{"formula": "SrNiAgGa", "sg": "R3m, #160", "xc": "GGA-PBEsol", "mean atomic volume [Å3/atom]": 21.1}
{"formula": "AlNbO4", "sg": "F-43m", "xc": "HSE", "mean atomic volume [Å3/atom]": 23.4}
{"formula": "AgInTe2", "sg": "P-4m2, #115", "xc": "MS0", "mean atomic volume [Å3/atom]": 33.3, "lab value": "AgInTe2 (I-42d): volume 33.02 Å³/atom (diffraction)"}
{"formula": "Pd2AuSn", "sg": "Fm-3m, #225", "xc": "GGA-PBEsol", "mean atomic volume [Å3/atom]": 16.5}
{"formula": "ordered Sn0.6Ge0.4", "sg": "Imm2, #44", "case": "at p = 2 GPa", "xc": "PET-OMat-S (machine-learned potential)", "mean atomic volume [Å3/atom]": 30.0}
{"formula": "Ag3Al", "sg": "Imm2", "xc": "PET-OMat-S (machine-learned potential)", "mean atomic volume [Å3/atom]": 17.1}
{"formula": "Ca2AgAu", "sg": "Fm-3m", "xc": "GGA-PBEsol", "mean atomic volume [Å3/atom]": 23.4}
{"formula": "Ag2TlInI4", "sg": "P2/m, #10", "xc": "r²SCAN+rVV10", "mean atomic volume [Å3/atom]": 33.8}
{"formula": "ordered Sn0.25Si0.25Ge0.5", "sg": "Pm, #6", "case": "under uniaxial strain of -1% in the [010] direction", "xc": "GGA-PBEsol", "mean atomic volume [Å3/atom]": 24.7}
{"formula": "ordered Ga0.6Al0.4P0.4Sb0.6", "sg": "R3m, #160", "xc": "r²SCAN+SOC", "mean atomic volume [Å3/atom]": 25.3}
{"formula": "Cu2ZnSiS2Se2", "sg": "Fmm2", "case": "at 4 GPa", "xc": "GGA-PBEsol", "mean atomic volume [Å3/atom]": 18.2}
{"formula": "TaNiTi2", "sg": "P4/mmm, #123", "xc": "r²SCAN", "mean atomic volume [Å3/atom]": 15.5}
{"formula": "PdNi2Sn", "sg": "P4/mmm, #123", "xc": "r²SCAN+rVV10", "mean atomic volume [Å3/atom]": 13.6}
{"formula": "HfMn3CuZn", "sg": "R3m, #160", "xc": "GGA-PBEsol", "mean atomic volume [Å3/atom]": 12.7}
{"formula": "LiBSe2", "sg": "I-42d, #122", "xc": "SevenNet-0+D3(BJ) (machine-learned potential)", "mean atomic volume [Å3/atom]": 17.4}
{"formula": "CaHfCu4Al2", "sg": "P-6m2, #187", "xc": "HSE", "mean atomic volume [Å3/atom]": 17.0}
{"formula": "Ba3Sc2Cu2O5S2", "sg": "I4/mmm, #139", "xc": "SevenNet-0 (machine-learned potential)", "mean atomic volume [Å3/atom]": 17.1}
{"formula": "C49 ZrSi2", "case": "at p = 9 GPa", "xc": "PET-OMat-S (machine-learned potential)", "mean atomic volume [Å3/atom]": 15.7, "lab value": "ZrSi2 (Cmcm) at ambient pressure: volume 16.79 Å³/atom (diffraction)"}
{"formula": "NbRh2Zn", "sg": "P4/mmm, #123", "xc": "PET-MAD-S 1.6 (machine-learned potential)", "mean atomic volume [Å3/atom]": 14.6}
{"formula": "MgZnAl", "sg": "F-43m", "xc": "PET-OMAD-S (machine-learned potential)", "mean atomic volume [Å3/atom]": 19.0}
{"formula": "chalcopyrite CuAlTe2", "case": "+1.5% isotropic strain within the (100) plane", "xc": "GGA-PBEsol", "mean atomic volume [Å3/atom]": 27.2}
{"formula": "CdBiSbTe", "sg": "R3m, #160", "xc": "HSE", "mean atomic volume [Å3/atom]": 39.6}
{"formula": "ordered Na0.25Li0.75Cl", "sg": "Imm2, #44", "xc": "GGA-PBEsol", "mean atomic volume [Å3/atom]": 21.1}
{"formula": "Y2C3N6", "sg": "C2/m, #12", "case": "-2.4% isotropic strain within the (001) plane", "xc": "LC-ωPBE", "mean atomic volume [Å3/atom]": 12.2}
{"formula": "Ag5Pd", "sg": "R32, #155", "xc": "HSE03", "mean atomic volume [Å3/atom]": 17.2}
{"formula": "Sr3PtO4", "sg": "I4/mmm", "xc": "GGA-PBEsol", "mean atomic volume [Å3/atom]": 15.4}
{"formula": "CsNaCdS2", "sg": "I-4m2, #119", "xc": "TPSS", "mean atomic volume [Å3/atom]": 29.0}
{"formula": "CaAu2Si", "sg": "R-3m, #166", "xc": "r²SCAN", "mean atomic volume [Å3/atom]": 21.0}
{"formula": "zincblende InSb", "sg": "F-43m, #216", "case": "under uniaxial strain of +2.4% in the [110] direction", "xc": "SCAN", "mean atomic volume [Å3/atom]": 35.1, "lab value": "unstrained InSb (F-43m): volume 33.98 Å³/atom (diffraction)"}
{"formula": "LaZr3", "sg": "P4/mmm, #123", "xc": "r²SCAN+SOC", "mean atomic volume [Å3/atom]": 26.2}
{"formula": "Sc2PdZn", "sg": "P4/mmm, #123", "xc": "r²SCAN", "mean atomic volume [Å3/atom]": 18.1}
{"formula": "fergusonite LuTaO4", "sg": "C2/c, #15", "case": "under uniaxial strain of -0.5% in the [001] direction", "xc": "PET-MAD-S 1.6 (machine-learned potential)", "mean atomic volume [Å3/atom]": 11.8, "lab value": "unstrained LuTaO4 (P2/c): volume 11.92 Å³/atom (diffraction)"}